First-principles data

| formula | symmetry | case | expt. | method | remark | result |
|---|---|---|---|---|---|---|
| Mg2Si | Fm-3m, no. 225 | - | smallest direct gap = 2.17 eV (roughly, at 77 K, by reflectivity) | PBEsol+D3(BJ) | - | calculated Eg^dir 2.107 eV |
| TaVMoRu | P4mm, no. 99 | +0.5% biaxial strain in the (100) plane | - | hybrid DFT (HSE06) | without LO-TO splitting | highest optical phonon frequency at Γ 331 cm-1 |
| CoNiCuSn2 | P3m1, no. 156 | on the lattice of CoNiCuAl2 | - | DFT-PBEsol | - | DOS near EF (about ±0.2 eV) 0.433 states/eV per atom |
| Sn5GeSi3C | Cm | -4.5% biaxial strain in the (001) plane | - | DFT-PBEsol | - | calculated VBM–CBM gap 0.00 eV |
| MgAlGaO4 | Imma, no. 74 | - | - | MACE-MPA-0+D3(BJ) (machine-learned potential) | - | heat of formation -2.78 eV/atom |
| LaAu2Cu2 | I4/mmm, no. 139 | - | - | PET-OMat-S (machine-learned potential) | without LO-TO splitting | highest optical phonon frequency at Γ 161 cm-1 |
| CaAgIn | I4/mmm, no. 139 | on the lattice of CaMgIn | - | DFT (r2SCAN) | - | ρ × λ parallel to the c axis 34.31 10⁻¹⁶ Ω m² |
| Rb2InBiI6 | R-3, no. 148 | -1.2% biaxial strain in the (11-20) plane | - | DFT-PBEsol | - | lattice constant c 20.66 Å; volumetric mass density 4.548 g/cm³; average nearest-neighbour interatomic distance 3.202 Å; shortest center-to-vertex distance in the Rb coordination polyhedron 3.673 Å; longest Rb–neighbour distance in the first coordination sphere 3.859 Å; strain along the (11-20) plane normal 1.308 % |
| TiAuB | Cmcm, no. 63 | - | - | DFT (r2SCAN) | - | lowest ω_opt(Γ) (< 0 if imaginary) 100.8 cm-1 |
| ordered Ta0.25Nb0.75As | C2, no. 5 | - | - | DFT (r2SCAN) | - | volumetric mass density 8.995 g/cm³; average nearest-neighbour interatomic distance 2.620 Å; a-axis lattice constant 4.883 Å; lattice parameter b 11.76 Å; lattice constant c 4.883 Å; ∠(a, c) of the conventional cell 90.09 deg |
| Sc2InGaO6 | P-3m1, no. 164 | - | - | DFT (LDA) | - | conduction-band effective mass 0.29 mₑ |
| VPd2Zn | Cmmm | - | - | DFT (r2SCAN) | - | DOS near EF (about ±0.4 eV) 0.647 states/eV per atom |
| Ni2Si3 | P63/mmc | - | - | hybrid DFT (HSE06) | without LO-TO splitting | highest optical phonon frequency at Γ 385 cm-1 |
| Hf2ZrWN4 | Pmm2 | - | - | DFT (LDA) | - | DOS near EF (about ±0.2 eV) 0.366 states/eV per atom |
| Mg2Pb3S3Se2 | R-3m, no. 166 | - | - | PET-MAD-S 1.6 (machine-learned potential) | - | Hill-averaged shear modulus GH 30.31 GPa; VRH Young's modulus 77.54 GPa; C11 89.99 GPa; C12 37.92 GPa; C13 42.70 GPa; C33 101.3 GPa |
| Na2PtF6 | Fm-3m, no. 225 | - | - | PET-MAD-S 1.6 (machine-learned potential) | - | polycrystalline longitudinal elastic wave velocity vl 2.796 km s⁻¹; transverse acoustic velocity vT in polycrystalline form 1.027 km s⁻¹; θD^el 146.3 K |
| BeZn4S3Se2 | R3m, no. 160 | - | - | vdW-DF2 | - | direction-averaged hole mass mh (harmonic mean) 0.342 mₑ |
| KSnBr3 | R3c, no. 161 | - | - | DFT-PBEsol | - | V/N 36.0 Å3/atom |
| TiSi3O8 | Pmmm, no. 47 | - | - | rigid-ion Morse (force field) | - | V/N 8.9 Å3/atom |
| Ni2Al | P-62m, no. 189 | - | - | DFT (r2SCAN) | - | V/N 11.4 Å3/atom |
| SnBiSe3 | R-3, no. 148 | - | - | HSE06+D3(BJ) | - | calculated Eg^dir 0.329 eV; direction-averaged hole mass mh (harmonic mean) 0.166 mₑ |
| RbMgH2F | P4/mmm, no. 123 | - | - | r²SCAN-L | - | V/N 13.4 Å3/atom |
| K2Na2OSe | P4mm, no. 99 | +0.8% biaxial strain in the (100) plane | - | DFT (r2SCAN) | - | calculated Eg^dir 2.331 eV |
| InSbSSe2 | P3m1, no. 156 | +3% shear strain between [11-20] and [1-100] | - | HSE06+D3(BJ) | - | calculated VBM–CBM gap 0.71 eV |
| HfRuRhGa | F-43m, no. 216 | +4.5% biaxial strain in the (001) plane, other dimensions held | - | DFT (r2SCAN) | - | DOS near EF (about ±0.2 eV) 0.139 states/eV per atom; E_strain 84.92 meV/atom; mean in-plane stress (negative in compression) 17.98 GPa |
| CsAlSi | P6_3/mmc, no. 194 | - | - | revPBE0 | - | V/N 33.1 Å3/atom |
| ZnHfSiO5 | C2/c, no. 15 | - | - | DFT (r2SCAN) | - | heat of formation -2.92 eV/atom |
| ScAgAl | P-6m2, no. 187 | - | - | hybrid DFT (HSE06) | - | bulk modulus K 88 GPa |
| B19 TiNi | - | - | - | EAM (force field) | doubtful: it relaxed to a cell whose proportions differ from the given one's by over 8%; without LO-TO splitting | highest optical phonon frequency at Γ 307 cm-1 |
| ZrRh2Cu | P4/mmm, no. 123 | - | - | DFT (LDA) | - | heat of formation -0.62 eV/atom |
| Ta3N | P-6m2 | - | - | r²SCAN+SOC | - | heat of formation -0.50 eV/atom |
| Ti2Sn | P6_3/mmc, no. 194 | at 12 GPa | Ti2Sn (P63/mmc) at ambient pressure: volume = 17.81 Å³/atom (diffraction) | vdW-DF3-opt2 | - | V/N 16.6 Å3/atom |